GaF3 in R-3c by optB86b-vdW -> volume 11.5 Å³/atom [measured: volume 11.77 Å³/atom (293 K, diffraction)]
HoCoO3 in Pnma, on the r2SCAN+U structure by CAM-B3LYP (remark: 4f levels left out) -> calculated least direct gap 6.49 eV
LiF in Fm-3m by vdW-DF3-opt2 -> elastic constant C33 129 GPa, elastic constant C44 63.5 GPa, elastic constant C66 63.5 GPa [measured: C44 63.5 GPa (cubic, single crystal, 298 K)]
szomolnokite (FeSO4·H2O) in C2/c by B3LYP -> formation energy -1.38 eV/atom [measured: formation enthalpy -1243.7 kJ/mol for FeSO4(H2O), or -1.4322 eV/atom (298 K)]